We ran rev-vdW-DF2 on a sheet of BO2N (+1% uniaxial strain in its plane, at right angles to a shortest lattice vector, other dimensions held) and found that its calculated VBM–CBM gap is 0.41 eV.
When tetradymite-type Bi2Se2Te (-0.8% [11-20] uniaxial strain) is calculated with PBE+D3(BJ), the calculated minimum direct energy gap is 0.518 eV. As measured, unstrained Bi2Se2Te (alloy, R-3m) has a band gap of 0.25 eV (ARPES at 10-80 K).
When Sc2GeSiO7 (Cm, #8) is calculated with GW (G0W0 from PBE), the calculated minimum direct energy gap is 7.114 eV.
When Bi3InS3Se3 (R3m) (-1% biaxial strain in the (001) plane) is calculated with PBE+D3(BJ), the cell length c is 55.95 Å, the crystal density is 6.928 g/cm³, the average nearest-neighbor distance is 2.779 Å, the distance from bismuth to the closest atom in its first coordination shell is 2.725 Å, the longest Bi bond length in the first coordination shell is 3.057 Å and the ε_⊥ (normal to the (001) plane) is 1.091 %.
When TlKBr2 (P-3m1, #164) is calculated with HSE03, the calculated minimum direct energy gap is 3.943 eV.
When ZnHgTe2 (P-4m2, #115) is calculated with PET-MAD-S 1.6+D3(BJ) (machine-learned potential) (remark: without LO-TO splitting), the top zone-centre optical mode is 179 cm-1.
We ran PET-OMat-S (machine-learned potential) on β-Sb2Te3 (C2/m) (at 2 GPa) (remark: doubtful: it includes the strain energy of another functional's geometry) and found that its enthalpy relative to the R-3m phase is 57.11 meV atom⁻¹.
When Ni2Sr3O5 (Immm, #71) (-2.4% equibiaxial strain in (100)) is calculated with PET-OMat-S (machine-learned potential), the volume per atom is 13.8 Å³ per atom.
When FePt2Ni (P4/mmm) (+1% biaxial strain in the (110) plane) is calculated with GGA-PBEsol, the spin polarisation in the vicinity of the Fermi level is -52.41 %, the largest atomic spin magnetic moment is 3.210 μ_B, the ΔE vs. the undeformed cell is 3.177 meV atom⁻¹ and the mean in-plane stress σ_∥ (positive = tensile) is 4.503 GPa.
When Al9Ni (P-6m2, #187) is calculated with EAM (force field), the stiffness matrix element C44 is 19.69 GPa, the Hill-averaged Poisson ratio is 0.350, the isotropic aggregate V_P is 6.202 km s⁻¹, the transverse wave speed c_T in a polycrystalline solid is 2.975 km s⁻¹ and the Θ_D (elastic) is 392.6 K.
We ran MACE-MPA-0 (machine-learned potential) on TaNbC2 (P-6m2) and found that its bulk modulus is 285 GPa.
When ZnY4P4O (P-43m, #215) is calculated with GGA-PBEsol, the formation energy is -1.56 eV atom⁻¹.
We ran GGA-PBEsol on AlGaSb2 (Cm, #8) and found that its electron band mass is 0.07 m_e.
When Cd2SeTe (R3m, #160) is calculated with r²SCAN, the volume per atom is 32.0 Å³ per atom.
When Al2Co (P-3m1, #164) (spin polarization neglected) is calculated with r²SCAN, the average DOS within approximately ±0.4 eV of the Fermi level is 0.644 states/eV per atom and the ΔE vs. the FM-initialized calculation is 100.5 meV per Co atom.
When a 2D sheet of SbVSe4 (ε_yy = +1.6%, other strain components zero, y in-plane and ⊥ shortest lattice vector) is calculated with MACE-MPA-0 (machine-learned potential), the ΔE vs. the undeformed cell is 1.516 meV atom⁻¹ and the in-plane uniaxial stress (+ tensile, − compressive) is 0.730 N/m.
When HgPbSeTe (P4/mmm, #123) (at a pressure of 4 GPa) is calculated with GGA-PBE, the average DOS within approximately ±0.2 eV of the Fermi level is 0.236 states/eV per atom and the average Fermi velocity is 7.505 10⁵ m/s.
We ran GGA-PBE on WHfO5 (Pmn21, #31) and found that its electron band mass is 0.76 m_e.
When NbRbN2 (R-3m, #166) is calculated with GGA-PBE (remark: doubtful), the orientationally averaged electronic relative permittivity ε_r,∞ is 10.27 and the polarization-averaged long-wavelength refractive index is 3.205.
We ran DFT-LDA on SnGeTe2 (R-3m) (remark: without LO-TO splitting) and found that its top zone-centre optical mode is 148 cm-1.
We ran PET-MAD-S 1.6 (machine-learned potential) on Cs2S (P63/mmc) and found that its stiffness matrix element C44 is 10.70 GPa.
We ran PW91 on BiNb (I41md, #109) (-0.8% equibiaxial strain in (001)) and found that its volume per atom is 23.1 Å³ per atom.
We ran PET-OMat-S (machine-learned potential) on VGaAg2Te4 (I-4, #82) and found that its lowest zone-centre optic mode frequency (negative when imaginary) is 31.37 cm-1.
When TiZrSi2 (Pmn21, #31) (-0.8% equibiaxial strain in (010)) is calculated with PET-OMat-S (machine-learned potential), the volume per atom is 16.2 Å³ per atom.